Calculated properties

1. tetragonal NiRhSc2 in #123: MACE-MPA-0 (machine-learned potential) shear modulus (Hill average) 48.67 GPa, Young's modulus (Hill average) 129.0 GPa, elastic constant C11 196.8 GPa, elastic constant C12 81.86 GPa, elastic constant C13 87.01 GPa, elastic constant C33 204.7 GPa
2. rhombohedral C3TaTiW in #146: DFT-PBEsol energy of formation -0.19 eV per atom
3. tetragonal AuPtZn in #107: HISS calculated band gap 0.00 eV
4. ScAu4 in I4/m, +1.6% uniaxial strain along [110]: hybrid DFT (HSE06) volume 17.8 Å³ per atom
5. tetragonal As2KMg2Na in #99: DFT (r2SCAN) mean lattice thermal conductivity at 300 K 1.671 W/(m K), lattice thermal conductivity across the c axis at 300 K 2.191 W/(m K), lattice thermal conductivity along the c axis at 300 K 0.630 W/(m K), mean lattice thermal conductivity at 300 K with a single isotope of each element 1.711 W/(m K)
6. La2CoCuC in P4/mmm: SevenNet-0 (machine-learned potential) bulk modulus 76 GPa
7. tetragonal Al2LaZn2 in #139: WC density of states within about 0.2 eV of the Fermi level 0.297 states/eV per atom
8. trigonal BeCdSSe in #156: DFT (r2SCAN) calculated band gap 1.34 eV
9. trigonal HfTe6Ti2 in #162, (0001) plane strained biaxially by -2%: rVV10 density of states within about 0.2 eV of the Fermi level 0.505 states/eV per atom, mean in-plane stress, positive in tension -1.670 GPa
10. monoclinic CdCu2GeS2Se2 in #5: PET-OMAD-S (machine-learned potential) lowest optical phonon at the zone centre (negative if imaginary) 51.06 cm⁻¹
11. Hf2CoSn3 in Cmmm: hybrid DFT (HSE06) calculated band gap 0.00 eV
12. InTaO4 in I41/a: DFT (LDA) (remark: doubtful: it includes the strain energy of another functional's geometry) energy of formation -2.63 eV per atom
13. cubic TeZn, ε = +1.6% along [111], all other strain components zero: DFT (r2SCAN) lowest optical phonon at the zone centre (negative if imaginary) 168.8 cm⁻¹, mean electronic relative permittivity 7.880, long-wavelength refractive index (mean over directions) 2.807 [experimental value: unstrained TeZn (cubic, F-43m): refractive index = 2.99 (at 633 nm); unstrained TeZn (sphalerite, F-43m): electronic permittivity = 7.28]
14. MnAlF5 in Immm: DFT-PBEsol (remark: without LO-TO splitting) top optical phonon 658 cm⁻¹
15. monoclinic ordered GeTe0.5Se0.5 in #6: DFT (LDA) energy of mixing from GeTe and GeSe in the R3m structure 27.64 meV/atom
16. tetragonal GeNiPd in #129, (110) plane strained biaxially by +1.5%: DFT-PBEsol calculated band gap 0.00 eV
17. monoclinic ClI3Sb4Se4 in #8: PET-OMat-S+D3(BJ) (machine-learned potential) lowest optical phonon at the zone centre (negative if imaginary) 22.75 cm⁻¹
18. orthorhombic GaO4Ta in #65: DFT-PBEsol hole mass (harmonic mean over directions) 1.749 m_e, shear modulus (Hill average) 100.7 GPa, Young's modulus (Hill average) 259.9 GPa, Poisson's ratio (Hill average) 0.290, longitudinal speed of sound in a polycrystal 6.540 km/s
19. tetragonal Co2RuV in #123: DFT (r2SCAN) elastic constant C13 205.7 GPa, elastic constant C33 426.5 GPa, elastic constant C44 206.8 GPa, Poisson's ratio (Hill average) 0.274, longitudinal speed of sound in a polycrystal 7.040 km/s, transverse speed of sound in a polycrystal 3.929 km/s
20. Ta2NbRu in P4/mmm, -0.75% biaxial strain in the (100) plane: hybrid DFT (HSE06) calculated band gap 0.00 eV
21. BaZrAs2O8 in C2/m: hybrid DFT (HSE06) density 4.301 g/cm³, mean distance to the nearest neighbour 1.795 Å, lattice constant a 8.758 Å, lattice constant b 5.580 Å, lattice constant c 8.008 Å, β of the conventional cell 92.55 °
22. TiW2MoS2Se6 in Pmm2: r²SCAN+D3(BJ) volume 20.1 Å³ per atom
23. orthorhombic NbO4Sc in #36, (001) plane strained biaxially by +2.4%: hybrid DFT (HSE06) strain normal to the (001) plane -1.159 %
24. tetragonal AuInO4Ra2 in #123, (110) plane strained biaxially by +0.75%: DFT (r2SCAN) lowest optical phonon at the zone centre (negative if imaginary) 56.68 cm⁻¹
25. hexagonal CaPd5 in #191: PET-OMAD-S (machine-learned potential) volume 17.5 Å³ per atom [experimental value: volume = 16.15 Å³/atom (diffraction)]
26. tetragonal AgCu7 in #123: DFT (LDA) (remark: doubtful: it includes the strain energy of another functional's geometry) energy of formation 0.06 eV per atom
27. hexagonal AsTi in #187, (0001) plane strained biaxially by -3%: MACE-MPA-0 (machine-learned potential) volume 16.7 Å³ per atom
28. monoclinic Ag2Au3Cu in #12, uniaxial strain ∥ [010]: +1.5%: EAM (force field) (remark: without LO-TO splitting) top optical phonon 167 cm⁻¹
29. orthorhombic CuGeLaY in #38: DFT (r2SCAN) resistivity at 300 K 117.7 μΩ cm
30. trigonal O2Sn in #164: DFT (LDA) volume 12.9 Å³ per atom [experimental value: O2Sn (P42/mnm): volume = 11.91 Å³/atom (diffraction)]
31. alpha-Li3Sb: hybrid DFT (HSE06) calculated band gap 0.91 eV [experimental value: band gap = 1.0 eV (hexagonal, n-type photocathode)]
32. trigonal AsGa3P2 in #156, +3% biaxial strain parallel to (0001), zero out-of-plane strain: r²SCAN0 calculated smallest direct gap 2.498 eV